{"formula": "cubic pyrochlore Ca2Ta2O7", "xc": "MACE-MPA-0 (machine-learned potential)", "volume per atom [Å^3/atom]": 13.4, "lab value": "volume 12.67 Å³/atom (diffraction)"}
{"formula": "HgBr2", "sg": "Cmc21", "case": "1.5 GPa", "xc": "SevenNet-l3i5+D3(BJ) (machine-learned potential)", "remark": "without LO-TO splitting", "ω_max(Γ) [cm-1]": 199}
{"formula": "ordered Ta0.75Nb0.25C", "sg": "Fmm2", "xc": "rMS-RPBEl", "density of states within about 0.2 eV of the Fermi energy [states/eV per atom]": 0.817}
{"formula": "Pt3CuGe6", "sg": "R-3m", "case": "uniaxial strain ∥ [0001]: +1%", "xc": "r²SCAN", "average lateral strain [%]": -0.336}
{"formula": "BaMgF2", "sg": "R-3m", "xc": "PET-MAD-S 1.6 (machine-learned potential)", "elastic modulus C44 [GPa]": 26.34, "polycrystalline Poisson's ratio ν (Hill average)": 0.342, "polycrystalline longitudinal elastic wave velocity v_l [km s⁻¹]": 4.544, "speed of sound (shear waves, polycrystal) [km s⁻¹]": 2.227, "Θ_D (elastic) [K]": 259.2}
{"formula": "BaRh3Sn2", "sg": "P6/mmm", "xc": "r²SCAN", "length of lattice vector a [Å]": 6.077, "c-axis lattice parameter [Å]": 3.963, "mass per unit volume [g/cm^3]": 8.954, "average nearest-neighbor distance ⟨d_NN⟩ [Å]": 2.790, "min. Ba–1NN distance [Å]": 3.508, "longest Ba bond length in the first coordination shell [Å]": 3.963}
{"formula": "L12 Pd3Sn", "case": "(001)-plane biaxial strain: -1%", "xc": "TM", "energy relative to the unstrained structure [meV atom⁻¹]": 3.110, "mean biaxial stress (tension positive) [GPa]": -2.482}
{"formula": "ordered Ba0.5Sr0.5PbZnN2", "sg": "Amm2", "xc": "GGA-PBEsol", "remark": "doubtful: the gap is so narrow that the bands may be inverted", "conduction-band effective mass [m₀]": 0.20}
{"formula": "MnGa4", "sg": "Im-3m", "case": "(110)-plane biaxial strain: +2%", "xc": "DFT-LDA", "remark": "not the ground state", "density of states within about 0.2 eV of the Fermi energy [states/eV per atom]": 0.582, "spin polarization ratio near the Fermi energy [%]": 22.77, "max. atomic spin moment m_s [μ_B]": 0.305, "energy relative to the unstrained structure [meV atom⁻¹]": 9.275, "mean biaxial stress (tension positive) [GPa]": 4.397, "lab value": "MnGa4 (Im-3m): ordered moment 0.8 μB (for Mn, at 1.5 K, by neutron powder diffraction, on a polycrystal)"}
{"formula": "CaBeAsH", "sg": "P3m1", "xc": "HSE", "elastic modulus C33 [GPa]": 105.1, "elastic modulus C44 [GPa]": 52.57, "polycrystalline Poisson's ratio ν (Hill average)": 0.179, "polycrystalline longitudinal elastic wave velocity v_l [km s⁻¹]": 6.283, "speed of sound (shear waves, polycrystal) [km s⁻¹]": 3.930, "Θ_D (elastic) [K]": 528.0}
{"formula": "InCoSb", "sg": "F-43m", "xc": "WC", "volume per atom [Å^3/atom]": 19.1}
{"formula": "Mo2FeB2", "sg": "P4/mbm", "case": "(110) biaxial strain, ε_∥ = +2.4%, ε_⊥ = 0", "xc": "mBEEF", "magnetic moment per atom [μB per atom]": 0.47}
{"formula": "NiRuCu3", "sg": "Imm2", "xc": "HISS", "calculated energy band gap [eV]": 0.00}
{"formula": "2H delafossite CuCrO2", "xc": "DFT-LDA", "max. atomic spin moment m_s [μ_B]": 2.636, "lab value": "CuCrO2 (R-3m): ordered moment 2.8 μB (for Cr, give or take 0.2, the largest moment of an elliptical helix, at 5 K, by neutron diffraction, on a single crystal)"}
{"formula": "2H-MoTe2", "xc": "PBEsol+DMFT", "largest persistent d-electron local moment in the paramagnet [μ_B]": 0.034, "maximum equal-time d-shell moment [μ_B]": 1.784}
{"formula": "Y2Sc2O", "sg": "P4/mmm", "xc": "LAK", "remark": "doubtful: it includes the strain energy of another functional's geometry", "enthalpy of formation [eV atom⁻¹]": -1.21}
{"formula": "Rb2CdGeSe4", "sg": "I-4", "case": "applied [100]–[001] shear of +3%", "xc": "HSE", "calculated direct gap E_g,dir [eV]": 2.495, "harmonic mean of the directional hole effective masses [m₀]": 0.860, "energy relative to the unstrained structure [meV atom⁻¹]": 0.970, "shearing stress [GPa]": 0.309}
{"formula": "ordered Ge0.5Si0.5O2", "sg": "I41md", "case": "(001)-plane biaxial strain: -1.5%", "xc": "PET-OMAD-S (machine-learned potential)", "energy relative to the unstrained structure [meV atom⁻¹]": 5.369, "mean biaxial stress (tension positive) [GPa]": -6.878}
{"formula": "La3Cu2Li4", "sg": "C2/m", "xc": "HSE12", "calculated energy band gap [eV]": 0.00}
{"formula": "CH3N3O2S", "sg": "P-1", "case": "0.5 GPa", "xc": "HSE06+D3(BJ)", "volume per atom [Å^3/atom]": 11.0, "lab value": "CH3N3O2S (P-1) at ambient pressure: volume 11.45 Å³/atom (120 K, diffraction)"}
{"formula": "Y3Se2", "sg": "R-3m", "xc": "MS1", "density of states within about 0.2 eV of the Fermi energy [states/eV per atom]": 0.780}
{"formula": "ordered Zr0.75Ti0.25Se2", "sg": "Cmmm", "case": "uniaxial strain ∥ [010]: +1.5%", "xc": "AM05", "calculated energy band gap [eV]": 0.00}
{"formula": "titanite-type CaGe2O5", "sg": "C2/c", "case": "+3.6% shear strain between [100] and [010]", "xc": "PBEsol0", "calculated energy band gap [eV]": 5.28}
{"formula": "HfGe3O8", "sg": "P2", "xc": "PBEsol0", "calculated energy band gap [eV]": 5.36}
{"formula": "ordered HgSe0.75S0.25", "sg": "P-1", "xc": "r2SCAN+D3(BJ)", "harmonic mean of the directional hole effective masses [m₀]": 0.693, "optical transition energy (median) [eV]": 4.368, "energy relative to the Pm ordering [meV atom⁻¹]": -0.404}
{"formula": "Fe5Co2Ni", "sg": "Cmm2", "xc": "SOGGA", "remark": "doubtful: it includes the strain energy of another functional's geometry", "enthalpy of formation [eV atom⁻¹]": 0.03}
{"formula": "Y3Li4Ge4", "sg": "Immm", "xc": "GGA-PBEsol", "lowest zone-center optical phonon frequency (negative if imaginary) [cm-1]": 72.59}
{"formula": "Ba2SnI6", "sg": "R-3m", "case": "in the Sr2SnI6 lattice", "xc": "PBE0", "calculated energy band gap [eV]": 3.03}
{"formula": "Zr2NiAu", "sg": "Pmc21", "xc": "MACE-MPA-0 (machine-learned potential)", "G_H [GPa]": 26.03, "Hill Young's modulus E_H [GPa]": 72.72, "polycrystalline Poisson's ratio ν (Hill average)": 0.397, "polycrystalline longitudinal elastic wave velocity v_l [km s⁻¹]": 3.972, "speed of sound (shear waves, polycrystal) [km s⁻¹]": 1.641, "Θ_D (elastic) [K]": 207.8}
{"formula": "Be2Zn3S5", "sg": "R3m", "case": "+2.4% uniaxial deformation along [0001], cell otherwise fixed", "xc": "HSE", "calculated direct gap E_g,dir [eV]": 3.713}
{"formula": "Fe10CoPd", "sg": "C2/m", "case": "+1% uniaxial strain along [010]", "xc": "r²SCAN", "volume per atom [Å^3/atom]": 12.1}
{"formula": "C6H11F6N2P", "sg": "P21/c", "xc": "HSE06+D3(BJ)", "calculated direct gap E_g,dir [eV]": 6.215}